When a K substitutional on Ce (KCe) in ceria (CeO₂) (1 in 8) is calculated with r²SCAN, the substitutional energy is 13.2 eV.
We ran DSH on molybdite (MoO₃) and found that its calculated largest Eg near the Fermi energy is 4.121 eV and its calculated E_gap (HOMO-LUMO) is 4.121 eV. Experimentally, MoO3 (Pnma) has a band gap of 3.2 eV (orthorhombic alpha-MoO3).
When ordered Hf₀.₅Zr₀.₂₅Ti₀.₂₅S₂ (P3m1, trigonal) is calculated with rVV10, the calculated largest Eg near the Fermi energy is 0.404 eV and the calculated E_gap (HOMO-LUMO) is 0.404 eV.
We ran r2SCAN+D4 on Hg₅GaMg₂Te₈ (I4̄2m, tetragonal) (far pair) and found that its calculated largest Eg near the Fermi energy is 0.225 eV and its calculated E_gap (HOMO-LUMO) is 0.000 eV.